Calculated properties

crystal  space group  system  functional  remark  result  expt.
ordered MgAl₁.₅Ga₀.₅O₄  #166  -  SevenNet-0 (machine-learned potential)  -  E_form -2.80 eV per atom  -
Ag6SO6  R-3  -  evGW0@PBEsol  -  theoretical lowest direct bandgap 1.320 eV  -
ordered CdS₀.₅Te₀.₅  #38  -  hybrid DFT (HSE06)  -  theoretical band gap 0.00 eV  -
MgLa₂VO₆  #148  -  WC  -  total magnetic moment per atom 0.10 μB/atom  -
LaRhH₆  #166  -  MACE-MPA-0 (machine-learned potential)  without LO-TO splitting  highest phonon wavenumber at q = 0 (without LO–TO splitting) 1885 cm⁻¹  -
Sn3SeTe2  P-3m1  -  AM05  without LO-TO splitting  highest phonon wavenumber at q = 0 (without LO–TO splitting) 145 cm⁻¹  -
ordered Al₂BiSe₀.₅S₀.₅  #119  -  hybrid DFT (HSE06)  -  theoretical band gap 0.00 eV  -
Na2AuGaF6  C2/m  +1% biaxial strain in the (100) plane  DFT (PBEsol)  -  V/N 14.8 A^3/atom  -
Ga2TeS  R3m  -3% uniaxial strain along [1-100]  PBEsol+D3  -  E(ε) − E(0) 5.331 meV/atom; stress along the uniaxial loading direction (positive for tension) -2.327 GPa  -
WAu3  Pmmn  -0.75% uniaxial strain along [010]  hybrid DFT (HSE06)  -  theoretical band gap 0.00 eV  -
ordered Mg₀.₆Hg₀.₄S₀.₈Te₀.₂  #44  -  mTASK  -  theoretical lowest direct bandgap 1.635 eV  -
Fe2CoMn3  P2/m  -1.5% biaxial strain in the (010) plane  CHGNet 0.3.0 (machine-learned potential)  -  V/N 10.4 A^3/atom  -
WCo₃Si₅  #119  -  GFN1-xTB (tight binding)  -  G_H 52.39 GPa; E_Hill 142.6 GPa; elastic tensor component C11 251.5 GPa; elastic tensor component C12 121.2 GPa; elastic tensor component C13 142.6 GPa; elastic tensor component C33 221.4 GPa  -
Ba₃Al₂Ge₂  #71  -  DFT (r2SCAN)  -  bulk modulus 36 GPa  -
Ge4SSeTe2  R3m  R3m order with 30% unlike pairs  hybrid DFT (HSE06)  -  theoretical band gap 0.56 eV  -
Np (neptunium)  #129  (001) biaxial strain, ε = +1.2%  SOGGA11  without LO-TO splitting  highest phonon wavenumber at q = 0 (without LO–TO splitting) 179 cm⁻¹  -
Ru₄CuGa₅  #123  -  DFT (r2SCAN)  -  density of states N(E) averaged over approximately E_F ± 0.2 eV 0.575 states/eV per atom; G_H 86.76 GPa; E_Hill 227.3 GPa; elastic tensor component C11 291.3 GPa; elastic tensor component C12 158.9 GPa; elastic tensor component C13 146.3 GPa  -
scheelite-type zirconium orthogermanate  -  shear strain of +6.75% between the [100] and [001] directions  hybrid DFT (HSE06)  -  theoretical band gap 5.78 eV  -
Cr₃NiAl₄  #123  -  DFT (PBEsol)  -  power reflection coefficient at 589 nm 51.45 %; 589 nm refractive index 2.977; optical extinction coefficient at a wavelength of 589 nm 2.952; 193 nm refractive index 2.406; optical extinction coefficient at a wavelength of 193 nm 2.455  -
B₂PSb  #122  lattice parameters set to B₂PAs values  PET-MAD-S 1.6 (machine-learned potential)  -  G_H 136.1 GPa; E_Hill 342.2 GPa; elastic tensor component C11 366.1 GPa; elastic tensor component C12 168.7 GPa; elastic tensor component C13 171.0 GPa; elastic tensor component C33 358.3 GPa  -
NbHfSTe₃  #156  -  HISS  -  density of states N(E) averaged over approximately E_F ± 0.2 eV 0.516 states/eV per atom  -
Na₃TaF₈ (sodium octafluorotantalate)  #15  -  DFT (PBEsol)  -  V/N 12.4 A^3/atom  volume = 12.28 Å³/atom (153 K, diffraction)
Zr₆ZnSb₂  #189  under 2 GPa  DFT (r2SCAN)  -  (V − V_0)/V_0 -1.669 %  -
Ti5WCo4  P4/mmm  -  PET-OMat-S (machine-learned potential)  -  V/N 13.8 A^3/atom  -
ordered Sn₀.₅Ge₀.₅S  #123  -  DFT-LDA  -  V/N 20.9 A^3/atom  -
Co₃PtAl₂  #8  -  DFT (PBEsol)  -  mean bond length between the Pt site and its 12 nearest neighbours 2.642 Å  -
Ga₂Al₄P₃As₃  #156  -  GAM  -  aggregate shear-wave velocity V_S 3.650 km/s; Debye characteristic temperature from elastic data 427.4 K  -
NiPdSi₂  #99  -  DFT-LDA  -  V/N 12.4 A^3/atom  -
SbO₂IF₈  #14  under 8 GPa  r2SCAN+D3(BJ)  -  theoretical lowest direct bandgap 3.409 eV  -
GdNiO₂  #166  -  MACE-MPA-0 (machine-learned potential)  -  G_H 47.66 GPa; E_Hill 125.5 GPa; elastic tensor component C11 164.0 GPa; elastic tensor component C12 62.46 GPa; elastic tensor component C13 84.49 GPa; elastic tensor component C33 273.2 GPa  -
ordered K₀.₅Na₂.₅As  #71  -  MACE-MPA-0 (machine-learned potential)  -  G_H 6.35 GPa; E_Hill 17.00 GPa; VRH Poisson's ratio 0.339; polycrystalline longitudinal sound velocity 3.607 km/s; aggregate shear-wave velocity V_S 1.780 km/s; Debye characteristic temperature from elastic data 188.4 K  -
Ba₂AuAg₃Sn₄  #115  -  PET-OMAD-S (machine-learned potential)  -  E_form -0.46 eV per atom  -